HfSn₃Se₈ (R-3m, No. 166), constrained to the HfSn₃S₈ lattice
functional: DFT (PBE)
calculated band gap E_g: 0.00 eV

AlB2 (P6/mmm)
functional: WC
density of states within about 0.2 eV of the Fermi energy: 0.123 states/eV per atom

YSc₂N₃ (P-3m1, No. 164)
functional: DFT (PBEsol)
volume per atom: 12.2 Å^3/atom

ordered Sn₀.₅Ge₀.₅Si₂N₄ (Pm, No. 6), uniaxial strain ε = -2.4% along [100]
functional: PET-OMAD-S (machine-learned potential)
volume per atom: 11.5 Å^3/atom

boron arsenide (P-6m2, No. 187)
functional: DFT-LDA
calculated min. direct gap: 0.638 eV
expt.: BAs (F-43m): smallest direct gap 4.12 eV (298 K, ellipsometry)

wurtzite GaAs (P63mc)
functional: DFT (PBE)
remark: without LO-TO splitting
highest phonon wavenumber at q = 0 (without LO–TO splitting): 254 cm-1
expt.: GaAs (P63mc): highest zone-centre phonon 267 cm⁻¹ (nanostructure, Raman scattering at room temperature)

ordered W₀.₂₅Mo₀.₇₅S₂ (Imm2, No. 44)
functional: rev-vdW-DF2
volume per atom: 17.9 Å^3/atom

GeSi₂O₆ (C222, No. 21), +2.4% (001) biaxial strain
functional: DFT (PBEsol)
longest Si bond length in the first coordination shell: 1.625 angstrom
perpendicular strain ε_⊥ along the (001) normal: -3.081 %

zirconium germanate (P2₁/m, No. 11)
functional: DFT (PBEsol)
mean Ge-site bond distance (CN = 5): 1.849 angstrom

rutile-type calcium bromide (P4₂/mnm, No. 136), uniaxial strain ε = -1% along [110]
functional: DFT (PBEsol)
lattice parameter a: 6.701 angstrom
c-axis lattice parameter: 4.355 angstrom
volumetric mass density: 3.395 g/cc
nearest-neighbor distance averaged over all atoms: 2.865 angstrom
smallest first-neighbour distance of calcium: 2.859 angstrom
longest Ca bond length in the first coordination shell: 2.880 angstrom
expt.: unstrained CaBr2 (rhombic, Pnnm): density 3.38 g/cm³

Li4Fe4As3Bi (P4mm), -2.4% uniaxial strain along [001]
functional: DFT (PBEsol)
volume per atom: 14.9 Å^3/atom

ordered Mg₀.₄Zn₀.₆O (R3m, No. 160)
functional: SCAN
calculated band gap E_g: 1.66 eV
expt.: Mg0.4Zn0.6O (alloy, wurtzite, P63mc): optical gap 4.35 eV (film, 298 K, approximate, excitonic absorption edge, barrier layers, optical transmittance)

NbWS₄ (P-6m2, No. 187)
functional: rev-vdW-DF2
volume per atom: 18.6 Å^3/atom

CoRhNiAl₃ (P4mm, No. 99)
functional: PET-OMat-S (machine-learned potential)
lowest Γ-point phonon frequency excluding acoustic modes (imaginary reported as negative): 128.9 cm-1

WTiO₄ (Cmmm, No. 65)
functional: PET-OMat-S (machine-learned potential)
remark: doubtful: it relaxed to a cell whose proportions differ from the given one's by over 8%
volume per atom: 11.5 Å^3/atom

PbZnTe₂ (R-3m, No. 166)
functional: DFT-LDA
E_f: -0.24 eV/atom

chromium tantalate (Cmcm, No. 63)
functional: DFT (PBE)
E_f: -2.34 eV/atom

InGaAlN₃ (Cc, No. 9)
functional: PET-OMAD-S (machine-learned potential)
E_f: -0.70 eV/atom

cubic lanthanum cobaltite
functional: DFT (PBEsol)
density of states within about 0.2 eV of the Fermi energy: 0.823 states/eV per atom
near-E_F spin polarization: -79.34 %

InCuS (Pma2, No. 28)
functional: rVV10
remark: doubtful
b: 4.216 angstrom
c-axis lattice parameter: 9.978 angstrom

VSSe (P-6m2, No. 187), -2% (0001) biaxial strain
functional: DFT-LDA
magnetic moment: 0.07 μB/atom

ordered In₀.₅Al₀.₅P₀.₅As₀.₅ (Pmm2, No. 25)
functional: HSE06@PBE
calculated band gap E_g: 1.48 eV

ordered Cd₀.₂Zn₀.₈S (R3m, No. 160)
functional: DFT (r2SCAN)
calculated band gap E_g: 2.16 eV
expt.: Cd0.2Zn0.8S (alloy, F-43m): band gap 3.25 eV (film, 190 nm, optical absorption)

In₆P₃As₂Sb (P1, No. 1)
functional: DFT (r2SCAN)
E_f: -0.33 eV/atom

A15 V3Ge (Pm-3n)
functional: rVV10
calculated band gap E_g: 0.00 eV
expt.: band gap 0 eV (A15, a metal, no gap)

wurtzite indium nitride
functional: CHGNet 0.3.0 (machine-learned potential)
volume per atom: 16.1 Å^3/atom
expt.: volume 15.39 Å³/atom (diffraction)

ZrSnSSe₃ (P3m1, No. 156), +1.2% (0001) biaxial strain
functional: HSE06@PBE
calculated band gap E_g: 1.34 eV

Heusler Ni₂ZnGe, P = 6 GPa
functional: DFT (r2SCAN)
volume per atom: 11.4 Å^3/atom

ordered SrHf₀.₅Ti₀.₅O₃ (P4/mmm, No. 123), uniaxial strain ε = +1.5% along [110]
functional: DFT (PBEsol)
lattice parameter a: 5.688 angstrom
c-axis lattice parameter: 4.021 angstrom
volumetric mass density: 6.352 g/cc
nearest-neighbor distance averaged over all atoms: 2.144 angstrom
smallest first-neighbour distance of hafnium: 2.011 angstrom
longest Hf bond length in the first coordination shell: 2.082 angstrom

nickel monosilicide (Pmmn, No. 59), uniaxial strain ε = -2.25% along [100]
functional: DFT (r2SCAN)
lattice parameter a: 2.883 angstrom
b: 3.328 angstrom
c-axis lattice parameter: 4.683 angstrom
volumetric mass density: 6.415 g/cc
nearest-neighbor distance averaged over all atoms: 2.341 angstrom
smallest first-neighbour distance of silicon: 2.341 angstrom
expt.: NiSi (Pmmn): a = 3.021 Å (synchrotron powder XRD, on the paper's own axes); unstrained NiSi (Pnma): density 5.927 g/cm³ (X-ray)

Cd2TiMnO6 (P4/mmm)
functional: revPBE
remark: doubtful: it includes the strain energy of another functional's geometry
E_f: -1.47 eV/atom

Eu₄Pd₁₃Au₉ (P-6m2, No. 187)
functional: PBE+U
maximum spin magnetic moment on a single atom: 6.720 Bohr magnetons